Formula; Space group; Case; lab value; Theory; Remark; Result
In2Al2N3P; Cm; +1% uniaxial strain along [001]; -; HSE03; -; computed band-gap energy 0.33 eV
tetragonal CdZnSnSe₄; I4̄; +2% biaxial strain in the (001) plane; -; HSEsol; -; computed minimum direct band gap 1.644 eV
tetragonal Au₂MnGeS₄; I4̄; -; -; r2SCAN+rVV10; -; formation energy per atom -0.39 eV/atom
tetragonal Ca₃Al₂O₆ (C3A); I4/mmm; -; -; HSE06 hybrid DFT; without LO-TO splitting; highest phonon wavenumber at q = 0 (without LO–TO splitting) 787 cm^-1
cubic NbZrMo₄; F4̄3m; -; -; r2SCAN meta-GGA; -; "ρ 8.894 g/cc; average nearest-neighbor distance 2.806 Å; a-axis length 7.513 Å; average nearest-neighbor distance at the 16-coordinate Nb site 3.149 Å"
hexagonal RbBeSb; P6̄m2; -; -; DFT-LDA; -; atomic volume 27.6 Å3/atom
tetragonal Mg₂CuInS₄; I4̄2m; -; -; PET-OMat-S (machine-learned potential); -; formation energy per atom -0.95 eV/atom
monoclinic NiC₂N₂SeS; Cm; +3% uniaxial strain along [010]; -; HSE06 hybrid DFT; -; computed band-gap energy 2.45 eV
monoclinic CaLaN₄; C2; -; -; DFT (PBEsol); -; resistivity ρ at 300 K 20.5 uOhm cm
tetragonal B₃N₂P; I4̄m2; +4.5% uniaxial strain along [100]; -; HSE06@PBE; -; computed band-gap energy 1.96 eV
tetragonal Ti₃Al (trititanium aluminide); I4/mmm; -; Ti3Al (ε): formation enthalpy -0.286 eV/atom; DFT (PBEsol); -; formation energy per atom -0.26 eV/atom
tetragonal ZnAlGaSe₄; I4̄; -; -; r2SCAN meta-GGA; -; reciprocal of the direction-averaged inverse hole effective mass 0.383 m₀
trigonal In₂Ga₂As₃Sb; P3m1; +0.5% biaxial strain in the (0001) plane; -; PET-OMat-S (machine-learned potential); -; lowest Γ-point phonon frequency excluding acoustic modes (imaginary reported as negative) 31.70 cm^-1
orthorhombic PbSi₄C; Imm2; -3.6% uniaxial strain along [010], other dimensions held; -; DFT (PBEsol); doubtful; energy relative to the unstrained structure 13.52 meV per atom
monoclinic GaAl₃As₄; P2/m; -; -; r2SCAN meta-GGA; -; "a-axis length 5.984 Å; unit-cell edge length b 3.758 Å; unit cell dimension c 6.536 Å; ρ 5.088 g/cc; average nearest-neighbor distance 2.627 Å; β angle of the conventional unit cell 90.08 deg"
orthorhombic Cs₂Au₂ZnHgTe₄; C222; -; -; HSE06 hybrid DFT; doubtful: it includes the strain energy of another functional's geometry; ΔH_mix relative to CsAuHgTe₂ (Cmme) and CsAuZnTe₂ (Cmme) 1.014 meV per atom
tetragonal Y₃Sc₂InN₆; P4/mmm; -; -; HSE12; -; compression modulus 188 GPa
rhombohedral InS (indium(II) sulfide); R3̄m; -3% biaxial strain in the (0001) plane; unstrained InS (Pnnm): highest zone-centre phonon 317.6 cm⁻¹ (single crystal, 300 K, Raman scattering); r2SCAN+D3(BJ); without LO-TO splitting; highest phonon wavenumber at q = 0 (without LO–TO splitting) 316 cm^-1
trigonal GeSe₂ (germanium(IV) selenide); P3₁21; -; -; DFT (PBEsol); without LO-TO splitting; highest phonon wavenumber at q = 0 (without LO–TO splitting) 277 cm^-1
InAl4N5; R-3m; -; -; LAK; -; me* 0.56 m₀
tetragonal Au₅Pt; P4/mmm; -; -; r2SCAN meta-GGA; -; atomic volume 17.1 Å3/atom
SnSi7; Cm; -1.6% biaxial strain in the (001) plane; -; HSE06 hybrid DFT; -; lowest Γ-point phonon frequency excluding acoustic modes (imaginary reported as negative) 72.66 cm^-1
tetragonal Sc₂VZnN; P4/mmm; -; -; PBEsol+SOC; -; magnetic moment per atom 0.26 μB per atom
Ti4CuGaN2; P-6m2; -; -; DFT (PBEsol); -; formation energy per atom -1.17 eV/atom
tetragonal Hf₂RuN₃; I4/mmm; -; -; SevenNet-l3i5 (machine-learned potential); without LO-TO splitting; highest phonon wavenumber at q = 0 (without LO–TO splitting) 569 cm^-1
cubic K₂HfNbO₆; Fm3̄m; -; -; HSE06 hybrid DFT; -; DOS within ~0.2 eV of EF 0.444 states/eV per atom
tetragonal MgTiGa₂; P4/mmm; -; -; DFT (PBEsol); -; atomic volume 15.9 Å3/atom
orthorhombic H₅NBr₂; Imm2; at 4 GPa; -; DFT-LDA; -; lowest Γ-point phonon frequency excluding acoustic modes (imaginary reported as negative) 86.83 cm^-1
orthorhombic W₂MoPt; Pmmm; -; -; HSE06 hybrid DFT; -; atomic volume 15.5 Å3/atom
hexagonal Mo₃Rh₂Ni; P6̄m2; -; -; r2SCAN meta-GGA; -; atomic volume 14.1 Å3/atom
monoclinic ZrSSe; P2₁/m; +1.5% biaxial strain in the (100) plane, other dimensions held; -; HSE06+D3; -; "computed minimum direct band gap 1.743 eV; energy relative to the unstrained structure 4.885 meV per atom; direction-averaged in-plane stress σip (positive for tension) 2.077 GPa"
Cr3PtN; Pm-3m; -; -; OFR2; "not the ground state; doubtful"; atomic volume 11.0 Å3/atom